Calculated properties

crystal & symmetry & functional & computed band gap [eV] & experiment \\
\hline
LiCsTe & P4/nmm & r²SCAN & 2.69 & - \\
GaAlB$_2$O$_6$ & R32 & HSE06 & 6.72 & - \\
ThHgLa$_2$O$_6$ & R-3m & HSE06 & 3.54 & - \\
BaLi$_4$Te$_3$ & Cmcm & HSE06 & 2.80 & - \\
Pt$_2$TlSe$_3$ & P-3m1 & HSE06 & 0.79 & - \\
Cs2TiTeSe2 & Cmcm & HSEsol & 1.65 & - \\
CdCs$_2$Cl$_4$ & Cmcm & PBE & 4.04 & CdCs2Cl4 (Ruddlesden-Popper n=1, I4/mmm): optical gap = 4.91 eV (nanostructure, 11 nm, diffuse reflectance UV-vis) \\
Tl$_2$GeTe$_3$ & P2$_1$/c & HSE06 & 0.63 & - \\
Zn$_2$Ca & I4$_1$/amd & r²SCAN & 0.00 & - \\
SiNF & P3m1 & r²SCAN+rVV10 & 5.58 & - \\
LuPtP & P-62m & r²SCAN & 0.00 & - \\
AlOCl & Pmmn & HSE06+D3 & 7.59 & - \\
RhTeI & P63mc & HSE06 & 0.93 & - \\
CuLiSe & P4/nmm & HSE06 & 1.81 & - \\
BOF & Pca2$_1$ & evGW0 & 13.63 & - \\
Li3ScCl6 & C2 & r²SCAN+rVV10 & 4.38 & - \\